DFT results

Formula	Symmetry	Case	Theory	V/N [Å³/atom]	experiment
CoPdNi2Ge2Si2	Pm, No. 6	superlattice period 2 + 2	GGA-PBEsol	13.0	-
rutile TiO2	-	-	GGA-PBE	10.7	volume = 10.40 Å³/atom (diffraction)
Ti4GaSn	P-3m1, No. 164	superlattice period 2 + 2	MACE-MPA-0 (machine-learned potential)	17.3	-
Ga4P2AsSb	I-4, No. 82	-	GFN1-xTB (tight binding)	24.2	-